{"compound": "GaAlN2", "space_group": "P3m1", "method": "PBEsol0", "calculated band gap [eV]": 4.79}
{"compound": "zinc metasilicate", "space_group": "R32", "method": "DFT-PBEsol", "calculated band gap [eV]": 3.18}
{"compound": "Hf4AlN3", "space_group": "P63/mmc", "system": "+1% biaxial strain in the (0001) plane", "method": "rSCAN", "calculated band gap [eV]": 0.00}
{"compound": "Cd3S3O10", "space_group": "P21", "system": "on the lattice of Cd3Se3O10", "method": "r²SCAN+D4", "calculated band gap [eV]": 3.70}
{"compound": "NiFe", "space_group": "P4/nmm", "system": "-2% biaxial strain in the (110) plane", "method": "DFT-PBE", "calculated band gap [eV]": 0.00}
{"compound": "SiO2", "space_group": "P6222", "system": "+2% biaxial strain in the (0001) plane", "method": "HSE06@PBE", "calculated band gap [eV]": 7.38, "expt.": "unstrained SiO2 (amorphous, fused silica): band gap 9.0 eV (298 K)"}
{"compound": "B2PAs", "space_group": "Pm", "method": "HSE06@PBE", "calculated band gap [eV]": 1.78}
{"compound": "KY2CuS4", "space_group": "Cmcm", "system": "+1% biaxial strain in the (001) plane", "method": "DFT-HSE06", "calculated band gap [eV]": 1.94}
{"compound": "BiSb3STe2Se3", "space_group": "Cm", "method": "HSE03", "calculated band gap [eV]": 0.43}
{"compound": "CrTaO2S2", "space_group": "Cmmm", "system": "on the lattice of CrVO2S2", "method": "DFT (LDA)", "calculated band gap [eV]": 0.00}
{"compound": "yttrium tantalate", "space_group": "P-4m2", "system": "at 4.5 GPa", "method": "HSE06@PBE", "calculated band gap [eV]": 4.33, "expt.": "YTaO4 (P2/c) at ambient pressure: band gap 5.1 eV (powder, absorption edge and luminescence excitation)"}
{"compound": "InGa2N3", "space_group": "Cm", "system": "-2% biaxial strain in the (100) plane", "method": "DFT-PBE", "calculated band gap [eV]": 0.60}
{"compound": "Sn4GeSi7", "space_group": "Pm", "method": "DFT-HSE06", "calculated band gap [eV]": 0.81}
{"compound": "TaNbCN", "space_group": "Pm", "system": "+3% uniaxial strain along [100], other dimensions held", "method": "DFT-r2SCAN", "calculated band gap [eV]": 0.00}
{"compound": "SrLaCuO4", "space_group": "I4mm", "system": "-1.5% biaxial strain in the (001) plane", "method": "DFT-PBEsol", "calculated band gap [eV]": 0.00}
{"compound": "Sn2Ge3Si3", "space_group": "Cm", "system": "+1% uniaxial strain along [100]", "method": "DFT-r2SCAN", "calculated band gap [eV]": 0.00}
{"compound": "W4S5Se3", "space_group": "P3m1", "system": "-3% biaxial strain in the (0001) plane", "method": "HSE06@PBE", "calculated band gap [eV]": 1.18}
{"compound": "Li3Ru3PdO8", "space_group": "R-3m", "method": "LDA+U", "remark": "doubtful: differences from other cells or methods may come from unequal k-meshes, smearings or other settings", "calculated band gap [eV]": 0.00}
{"compound": "cubic Rb2AgSbCl6", "system": "-1.2% biaxial strain in the (111) plane", "method": "DFT-r2SCAN", "calculated band gap [eV]": 1.53}
{"compound": "RuAl2", "space_group": "I4/mmm", "method": "AM05", "calculated band gap [eV]": 0.00, "expt.": "RuAl2 (Fddd): band gap 0.3 eV (polycrystal, 95% dense, Arrhenius fit of resistivity above 500 K)"}
{"compound": "InGa3S4", "space_group": "P3m1", "method": "PBE0", "calculated band gap [eV]": 2.85}
{"compound": "Sr2HfSnO6", "space_group": "I4/m", "system": "-0.5% biaxial strain in the (001) plane", "method": "vdW-DF", "calculated band gap [eV]": 4.37}
{"compound": "Ni2H", "space_group": "R-3m", "system": "spins alternating (11-20) planes", "method": "DFT-PBE", "calculated band gap [eV]": 0.00}
{"compound": "SrTaTe3", "space_group": "P63/mmc", "method": "DFT-PBEsol", "calculated band gap [eV]": 0.00}
{"compound": "Cu2InGaO4", "space_group": "C2/m", "method": "r²SCAN+D3(BJ)-ATM", "calculated band gap [eV]": 0.86}
{"compound": "CdCePd", "space_group": "P-62m", "system": "on the lattice of MgCePd", "method": "DFT-PBEsol", "calculated band gap [eV]": 0.00}
{"compound": "4H-silicon carbide", "space_group": "P63mc", "system": "at 7.5 GPa", "method": "GW (G0W0 from PBEsol)", "calculated band gap [eV]": 3.16, "expt.": "SiC (4H, P63mc) at ambient pressure: band gap 3.3 eV (indirect)"}
{"compound": "Sn2S3Se", "space_group": "P3m1", "system": "-1% biaxial strain in the (0001) plane", "method": "PBE0@PBE", "calculated band gap [eV]": 1.91}
{"compound": "WMo3S8", "space_group": "Pmm2", "system": "+1% biaxial strain in the (010) plane", "method": "r²SCAN+rVV10", "calculated band gap [eV]": 0.83}
{"compound": "Sr2TiNbO6", "space_group": "P4/mmm", "method": "DFT-r2SCAN", "calculated band gap [eV]": 0.00}
{"compound": "Ag3Bi", "space_group": "P-6m2", "method": "DFT-PBEsol", "calculated band gap [eV]": 0.00}
{"compound": "Na3OCl", "space_group": "Pm-3m", "method": "GLLB-SC", "calculated band gap [eV]": 6.23}